Simulation summary

Within WC, Cu2S (#224) is found to have a volume of 19.6 Å³ per atom. Measurements on Cu2S (P43212) find a volume of 15.02 Å³/atom (diffraction).

tetragonal WSi2 (I4/mmm) (-2.4% uniaxial strain along [110]) was studied in PET-OMAD-S (machine-learned potential), where its volume equals 13.2 Å³ per atom. As measured, unstrained WSi2 (I4/mmm) has a volume of 13.48 Å³/atom (diffraction).

Hf2O8TiZr (#38) was studied in GW (G0W0 from PBEsol), where its calculated smallest direct gap equals 4.636 eV.

BaPbZr2O6 (Pmm2) (+1% biaxial strain in the (001) plane) was studied in r²SCAN, where its mean electron mass equals 0.74 electron masses.

F6FeTlV (#74) was studied in PBE+U, where its largest spin moment on one atom equals 3.780 μB.

HfW2VN2 (P4mm) (at 4 GPa) was studied in LDA, where its volume equals 11.6 Å³ per atom.

B3Co4 (#15) was studied in PET-OMat-S (machine-learned potential), where its lowest optical phonon at the zone centre (negative if imaginary) equals 111.2 cm⁻¹.

Cu2NiSn (#63) ((001) biaxial strain, ε = +1%) was studied in GGA-PBE, where its calculated band gap equals 0.00 eV.

Within rigid-ion Morse (force field), Ba2O6SnTi (#225) ((110) biaxial strain, ε = +2.25%) is found to have a volume of 13.8 Å³ per atom.

SnSi2C3 (P3m1) was studied in MACE-MPA-0 (machine-learned potential), where its elastic constant C44 equals 93.48 GPa.

CuRu3 (#25) was studied in PET-OMat-S (machine-learned potential) (remark: without LO-TO splitting), where its top optical phonon equals 253 cm⁻¹.

Within optB88-vdW, AuBiO2 (P4mm) is found to have an energy of formation of -0.52 eV per atom.

Within r²SCAN, CdHg2Te4Zn (#25) (-2.4% axial strain in the [001] direction) is found to have a longest distance from Hg to its first shell of neighbours of 2.840 Å and a mean transverse strain of 0.943 %.

Within PBE+D4, Al2Se3 (#146) is found to have a volume of 24.3 Å³ per atom. As measured, Al2Se3 (Cc) has a volume of 24.63 Å³/atom (diffraction).

Within LDA, Hf2IrO8Ta (#35) is found to have a calculated band gap of 0.49 eV.

YAlN2 (P3m1) was studied in PET-OMat-S (machine-learned potential), where its lowest optical phonon at the zone centre (negative if imaginary) equals 62.71 cm⁻¹.

Within GGA-PBE, scheelite-type LaNaO8W2 (#82) (+1% axial strain in the [001] direction) is found to have a mean electron mass of 1.78 electron masses.

F4NaY (#166) was studied in GGA-PBE, where its calculated smallest direct gap equals 6.745 eV.

Within AM05, Cu2InGaO4 (P-3m1) is found to have a shear modulus (Hill average) of 43.68 GPa, a Young's modulus (Hill average) of 118.8 GPa, an elastic constant C11 of 184.1 GPa, an elastic constant C12 of 83.78 GPa and an elastic constant C13 of 106.2 GPa.

Within LDA, B2NbO8Ta (#119) is found to have an elastic constant C13 of 196.6 GPa, an elastic constant C33 of 659.2 GPa, an elastic constant C44 of 165.0 GPa, a Poisson's ratio (Hill average) of 0.266, a longitudinal speed of sound in a polycrystal of 8.819 km/s and a transverse speed of sound in a polycrystal of 4.979 km/s.

Within MACE-MPA-0 (machine-learned potential), TaSi3C2Ge2 (Cm) is found to have an energy of formation of 0.13 eV per atom.

Within HSE06@PBE, Pb2Nb2O7 (Fd-3m) is found to have a calculated smallest direct gap of 2.636 eV.

HfRuS8V2 (#10) was studied in GGA-PBE, where its density of states within about 0.4 eV of the Fermi level equals 0.627 states/eV per atom.

GaAl2N3 (P3m1) was studied in GGA-PBEsol (remark: doubtful), where its hole mass (harmonic mean over directions) equals 0.573 m_e.

Ga4NP3 (#8) (under biaxial strain of +2.4% in the (010) plane, other dimensions fixed) was studied in SevenNet-l3i5 (machine-learned potential), where its energy relative to the unstrained cell equals 11.76 meV/atom and its mean in-plane stress, positive in tension equals 4.054 GPa.

Cs2PtCl6 (Fm-3m) (-1.5% uniaxial strain along [001]) was studied in GGA-PBE, where its density equals 3.785 g/cm³, its mean distance to the nearest neighbour equals 2.661 Å, its shortest distance from Pt to its first shell of neighbours equals 2.353 Å, its longest distance from Pt to its first shell of neighbours equals 2.353 Å and its mean transverse strain equals 0.462 %. In the lab, unstrained Cs2PtCl6 (Fm-3m) shows a density of 4.197 g/cm³.

Within MEAM (force field), CoMnNi6 (#25) is found to have a bulk modulus of 187 GPa.

AlGa3O6 (#146) ((10-10) biaxial strain, ε = -1.6%) was studied in HSE06@PBE, where its calculated band gap equals 5.24 eV. As measured, Al0.5Ga1.5O3 (alloy, monoclinic beta, C2/m) has a band gap of 5.15 eV (film, XPS energy loss onset).

Within GGA-PBEsol, cubic diamond (C) ((001) biaxial strain, ε = +2%) (remark: without LO-TO splitting) is found to have a top optical phonon of 1273 cm⁻¹. Experimentally, unstrained C (diamond, Fd-3m) has a highest zone-centre phonon of 1332 cm⁻¹ (single crystal, Raman).

Within LDA, GeSi11 (R3) is found to have an energy of formation of 0.01 eV per atom.

Co5Pt2Cu (P3m1) (+0.5% biaxial strain in the (0001) plane) was studied in LDA, where its net moment equals 1.08 μB per atom.

Within PET-OMAD-S (machine-learned potential), IrMo (#166) is found to have an energy of formation of -0.12 eV per atom.